First-principles data

In experiments on AlP (F-43m), the band gap is 2.5 eV. DFT-PBE predicts that wurtzite aluminum phosphide [#186] has a calculated energy band gap of 2.01 eV. DFT-PBE predicts that cubic tin telluride [#225] (on the lattice of GeTe) (remark: doubtful) has a density of states within about 0.2 eV of the Fermi energy of 0.060 states/eV per atom. SevenNet-l3i5 (machine-learned potential) predicts that trigonal Fe₃Co₁₀Pd [#156] has a c44 of 88.48 GPa. DFT-r2SCAN predicts that hexagonal NbVN₂ [#187] has a density of states within about 0.4 eV of the Fermi energy of 0.141 states/eV per atom. MACE-MPA-0 (machine-learned potential) predicts that AlIn2GaO6 [R3] (on the lattice of ScIn2GaO6) has a lowest ω_opt(Γ) (< 0 if imaginary) of 113.8 cm^-1. Measurements on YBa2Cu3O7 (Pmmm) find a = 3.821, b = 3.885, c = 11.676 Å (diffraction, on the paper's own axes) and a density of 6.38 g/cm³ (theoretical (fully dense) density). DFT-r2SCAN gives YBa2Cu3O7 [Pmmm] a unit cell dimension a of 3.813 Å, a unit-cell parameter b of 3.882 Å, a lattice constant c of 11.62 Å, a crystal density of 6.429 g/cc, an average nearest-neighbour interatomic distance of 2.078 Å and a minimum first-shell distance around Y of 2.380 Å. DFT-PBEsol predicts that LiFe6Ge4 [R-3m] (+1.5% biaxial strain in the (0001) plane) (remark: doubtful) has an energy relative to the unstrained structure of 6.109 meV atom⁻¹. PET-OMat-S (machine-learned potential) predicts that monoclinic MgZn₂O₃ [#8] (+1% biaxial strain in the (001) plane) has an average volume per atom of 12.5 Å^3/atom. PET-OMAD-S (machine-learned potential) predicts that KLiTe [P4/nmm] (-1.5% biaxial strain in the (001) plane) has an energy relative to the unstrained structure of 1.433 meV atom⁻¹ and a mean in-plane stress σ_∥ (positive = tensile) of -0.549 GPa. rVV10 predicts that rhombohedral GeBiSbTe₄ [#160] (-0.8% biaxial strain in the (0001) plane) has an average volume per atom of 32.4 Å^3/atom. PET-OMat-S (machine-learned potential) predicts that trigonal InGa₂As₂Bi [#156] has an arithmetic mean of the Voigt and Reuss shear moduli of 17.42 GPa, a Young's modulus (Voigt–Reuss–Hill average) of 45.84 GPa, a c11 of 58.66 GPa, a c12 of 26.87 GPa, a c13 of 31.11 GPa and a c33 of 85.58 GPa. WC predicts that Nb2O5 [Pbam] has a harmonic mean of the directional hole effective masses of 4.000 m0. PET-OMat-S (machine-learned potential) gives trigonal WGeSi₂O₈ [#156] an average volume per atom of 21.1 Å^3/atom. AM05 gives cubic OsNi₂Si [#225] (on the lattice of FeNi2Si) a density of states within about 0.2 eV of the Fermi energy of 0.933 states/eV per atom, a mean magnitude of the group velocity on the Fermi surface of 2.196 10⁵ m/s and a maximum site-projected spin moment of 0.000 μB. DFT-PBEsol predicts that hcp Al [P63/mmc] (+3% shear strain between [1-100] and [11-20]) has an average nearest-neighbour interatomic distance of 2.804 Å, a minimum first-shell distance around Al of 2.804 Å and a longest center-to-vertex distance in the Al coordination polyhedron of 2.877 Å. DFT-PBE predicts that hexagonal ZrSiC₂ [#186] has a calculated lowest direct bandgap of 0.911 eV. PET-OMat-S (machine-learned potential) predicts that hexagonal CaAuAs [#194] (remark: without LO-TO splitting) has a maximum zone-center phonon frequency (no LO-TO splitting) of 205 cm^-1. RPBE gives Ba2ZrTiO6 [Pmm2] a calculated lowest direct bandgap of 2.791 eV. TPSS predicts that orthorhombic TiNbCo₂ [#25] has a calculated energy band gap of 0.00 eV. DFT (LDA) predicts that rhombohedral PbCdSe₂ [#166] has an arithmetic mean of the Voigt and Reuss shear moduli of 28.41 GPa, a Young's modulus (Voigt–Reuss–Hill average) of 74.71 GPa, a c11 of 104.5 GPa, a c12 of 47.85 GPa, a c13 of 51.94 GPa and a c33 of 93.23 GPa. DFT-PBEsol gives hexagonal TiHfGe₂ [#187] an average volume per atom of 17.2 Å^3/atom. DFT (LDA) gives hexagonal SiSn [#186] (remark: doubtful: it includes the strain energy of another functional's geometry) a relative energy vs. the R3̄m polymorph of -46.21 meV atom⁻¹. DFT-PBE predicts that monoclinic Si₄GeSn₃ [#8] (+2.4% biaxial strain in the (001) plane) has a longest center-to-vertex distance in the Ge coordination polyhedron of 2.670 Å and a strain along the (001) plane normal of -2.014 %. vdW-DF gives monoclinic NbWN₂Cl₂ [#8] a density of states within about 0.2 eV of the Fermi energy of 0.288 states/eV per atom. Experiment gives AgAlO2 (P63/mmc) a volume of 11.09 Å³/atom (diffraction). DFT-PBE gives α-silver aluminate an average volume per atom of 11.4 Å^3/atom. DFT-PBEsol gives tetragonal magnesium ferrite [#141] (-0.8% uniaxial strain along [100]) a calculated energy band gap of 0.00 eV. DFT-PBEsol predicts that ScCrH2 [Pmmm] (-1% uniaxial strain along [001]) has a net magnetization of 0.53 μ_B/atom. DFT-PBE gives monoclinic InGaSnO₅ [#10] (-4.5% biaxial strain in the (001) plane) an energy relative to the unstrained structure of 42.81 meV atom⁻¹ and a mean in-plane stress σ_∥ (positive = tensile) of -11.40 GPa. GFN1-xTB (tight binding) gives trigonal germanium carbide [#156] (-1.5% biaxial strain in the (0001) plane) an average volume per atom of 12.1 Å^3/atom. In the lab, Al0.25Ga0.75N (alloy, amorphous) shows an optical gap of 4.1 eV (film, from transmission cutoff near 300 nm, UV-visible transmission). DFT-PBEsol predicts that trigonal Ga₃AlN₄ [#156] has a calculated energy band gap of 2.31 eV. non-SCC DFTB (tight binding) gives tetragonal silica [#119] (+0.75% biaxial strain in the (100) plane) an energy relative to the unstrained structure of 0.838 meV atom⁻¹ and a mean in-plane stress σ_∥ (positive = tensile) of 0.901 GPa. DFT-PBE predicts that BaCoPtSn2 [P4/nmm] has a maximum site-projected spin moment of 0.770 μB.